DFT results

## rhombohedral Ba2CrRuO6 (R-3m)
r²SCAN results
computed band gap: 0.6 eV

## hexagonal HfIrGe (P-62m)
r²SCAN results
computed band gap: 0.0 eV
experimental value: HfIrGe (Pnma): band gap 0 eV (a metal, no gap)

## chalcopyrite copper gallium diselenide (I-42d)
HSE results
computed band gap: 1.4 eV
experimental value: band gap 1.7 eV (experimental value quoted from Samanta)

## monoclinic Al2(CN2)3 (C2/m)
HSE results
computed band gap: 3.9 eV

## orthorhombic TaW7H (Pmm2)
HSE results
computed band gap: 0.0 eV

## colquiriite-type LiCaCoF6
r²SCAN results
computed band gap: 1.1 eV

## trigonal Tl2TeO6 (P-31m)
r²SCAN results
computed band gap: 0.0 eV

## trigonal SrLu2ZnO5 (P3m1)
HSEsol results
computed band gap: 4.0 eV

## monoclinic Fe2O(AsO4) (C2/c)
HSE results
computed band gap: 1.2 eV

## tetragonal RbSrAs (P4/nmm), start: HSE06
GW (G0W0@HSE06) results
computed band gap: 2.1 eV

## Cs2Hg2I5Br (C2), no spin
r²SCAN results
computed band gap: 2.2 eV

## rhombohedral Bi2SnSe4 (R-3m)
HSE06 with spin-orbit coupling results
computed band gap: 0.0 eV